Computed values

Compound; Space group; Case; Theory; Remark; Volume [Å³/atom]; observed
Li8ZrO6; R-3; at 9 GPa; WC; -; 8.4; -
TiSi₂O₆; #21; at 4 GPa; MACE-MPA-0 (machine-learned potential); -; 15.4; -
GeSnZr2O6; P4/mmm; at 4 GPa; PET-OMAD-S (machine-learned potential); -; 13.5; -
CdNiO2; P3m1; -; r²SCAN; -; 13.6; -
Zn5Se4Te; I-4m2; +2% biaxial strain in the (100) plane; PBE+D3(BJ); -; 24.6; -
CuCoAl2; P4/mmm; -; PET-OMat-S (machine-learned potential); -; 12.4; -
Al₂Hf₃Ba₃; #115; at 1.5 GPa; PBEsol; -; 26.8; -
W₂TaCN₂; #38; -; r²SCAN; -; 10.4; -
tetragonal barium titanate; #99; ε_[001] = -1%, uniaxial; SevenNet-0 (machine-learned potential); -; 13.5; unstrained BaTiO3 (P4mm): volume = 12.81 Å³/atom (298 K, diffraction)
fluorite-type cobalt disilicide; -; -; rVV10; -; 13.0; volume = 12.87 Å³/atom (diffraction)
elpasolite YNaK₂F₆; -; -; r²SCAN; -; 16.7; -
Ga₃AsSb₂; #44; +2.4% equibiaxial strain in (001); PBEsol; -; 27.3; -
ordered Zr₀.₅Ti₀.₅Si; #11; -4.5% equibiaxial strain in (100); PET-OMat-S (machine-learned potential); -; 15.4; -
LiGaSe2; Ima2; -; PBEsol; -; 23.0; LiGaSe2 (Pna21): volume = 22.98 Å³/atom (diffraction)
gray tin (tin); -; ε_[001] = +1.6%, uniaxial; PBE+D3(BJ); -; 36.2; unstrained Sn (Fd-3m): volume = 34.19 Å³/atom (diffraction)
calcite calcium carbonate; -; +1.6% equibiaxial strain in (0001); r²SCAN; -; 12.5; unstrained CaCO3 (R-3c): volume = 12.14 Å³/atom (diffraction)
barium hydride (BaH₂); #225; -; PET-OMat-S (machine-learned potential); -; 21.3; BaH2 (Pnma): volume = 18.54 Å³/atom (diffraction)
SnSi2O6; C2; -1.6% biaxial strain in the (001) plane; PBE; -; 14.5; -
BST50 (BaSrTi₂O₆); #99; ε_[100] = +1.2%, uniaxial; rigid-ion Morse (force field); -; 12.5; -
AlNi₂Ag; #216; at 6 GPa; PBE; -; 12.8; -
MgNaBO₃; #15; -; r²SCAN+rVV10; -; 9.7; volume = 10.02 Å³/atom (295 K, diffraction)
Fe₂AsBr; #187; magnetic moments reversed on every other (101̄0) plane; PBEsol; -; 17.4; -
body-centered cubic titanium; -; -; PBE; doubtful; 17.4; volume = 17.68 Å³/atom (298 K, diffraction)
SiC; P-6m2; -; rev-vdW-DF2; -; 9.1; SiC (R3m): volume = 10.33 Å³/atom (diffraction)
GaAlPAs; #115; -; GFN1-xTB (tight binding); -; 22.2; -
ordered Hf₀.₂₅Ti₀.₇₅O₂; #71; ε_[010] = +2%, uniaxial; GFN1-xTB (tight binding); -; 9.9; -
ordered Mg₀.₅Zn₀.₅O; #156; +1% equibiaxial strain in (0001); PBE+D3; -; 12.2; -
LiF; Pm-3m; at 6 GPa; PBE+D4; -; 7.8; LiF (Fm-3m) at ambient pressure: volume = 8.17 Å³/atom (diffraction)
ZnNi₂Nb; #123; -; PET-OMat-S (machine-learned potential); -; 13.2; -
Ge₄SSe₂Te; #6; -; rev-vdW-DF2; -; 24.1; -
Pb₂Pd; #140; +4.5% equibiaxial strain in (001); PET-OMat-S (machine-learned potential); -; 25.3; unstrained Pb2Pd (I4/mcm): volume = 22.95 Å³/atom (diffraction)
Ga₆In₂Te₃Se₅; #156; -; vdW-DF-cx; -; 28.6; -